DFT results

Calculations on Ni7Sb (Fm-3m) with PET-OMat-S (machine-learned potential) yield an atomic volume of 11.8 Å³/atom.

With DFT (PBEsol), we obtain for Hg₃I₃P (Pm, monoclinic) (remark: doubtful) an ε_∞ (isotropic average) of 9.015 and a long-wavelength index of refraction (isotropic average) of 3.002.

With HSE06+D3(BJ), we obtain for Hf₂S₁₀SnTi₂ (C2/m, monoclinic) (at 6 GPa) a calculated direct gap E_g,dir of 0.956 eV.

With MS-PBEl, we obtain for CoAg2CuSn2 (Immm) (remark: not the ground state) a net magnetization of 0.21 μ_B/atom.

With PET-OMat-S (machine-learned potential), we obtain for Nb2Fe3Sn2 (R3m) (remark: without LO-TO splitting) an ω_max(Γ) of 265 1/cm.

With rev-vdW-DF2, we obtain for BaCuZn₃ (Pm3̄m, cubic) (on the lattice of BaPtZn3) a mean density of states in a window of roughly ±0.2 eV centred on E_F of 0.631 states/eV per atom.

With PET-OMAD-S (machine-learned potential), we obtain for gamma-Bi₂O₇Sn₂ (+2% biaxial strain in the (110) plane, other dimensions held) an elastic strain energy of 11.81 meV/atom and an average in-plane normal stress (+ tensile, − compressive) of 6.600 GPa.

Calculations on Ni₃Se₄Tl₂ (Fmmm, orthorhombic) (+1.2% shear strain between [010] and [100]) with DFT (r2SCAN) yield an elastic strain energy of 0.142 meV/atom and a tangential stress of 0.172 GPa.

Calculations on D019 Fe₃Ge (-1.2% uniaxial strain along [0001]) with DFT (LDA) yield a net magnetization of 1.44 μ_B/atom. Experiment gives unstrained Fe3Ge (Ni3Sn type (D019), P63/mmc) a saturation moment per atom of 1.65 μB (extrapolated to 0 K).

Calculations on Ga₂InN₅Y₂ (I4mm, tetragonal) (on the lattice of Sc2InGa2N5) with DFT (PBEsol) yield a calculated VBM–CBM gap of 0.19 eV.

With DFT (PBEsol), we obtain for U₂Zr (P6/mmm, hexagonal) a bulk modulus B of 123 GPa.

Calculations on Ta4MoRuC2N4 (Cm) with DFT (r2SCAN) yield an atomic volume of 11.5 Å³/atom.

Calculations on Na2TeF6 (P312) with DSH yield an optical transition energy (median) of 12.71 eV.

Calculations on CO₂ (P4₂/mnm, tetragonal) with rev-vdW-DF2 yield a G_H of 3.76 GPa, an E_Hill of 9.82 GPa, a single-crystal elastic constant C11 of 9.00 GPa, a single-crystal elastic constant C12 of 7.57 GPa and a single-crystal elastic constant C13 of 7.75 GPa. Experimentally, CO2 (solid, Pa-3) has a Young's modulus of 13.12 GPa (80 K).

With WC, we obtain for CN₄SiSr₂ (C2/m, monoclinic) (-2.4% biaxial strain in the (001) plane, other dimensions held) a calculated VBM–CBM gap of 1.50 eV.

Calculations on K2NiF4-type O₄RuSr₂ (at 15 GPa) with MS1 yield an atomic volume of 12.7 Å³/atom. In experiments on O4RuSr2 (I4/mmm) at ambient pressure, the volume is 13.60 Å³/atom (diffraction).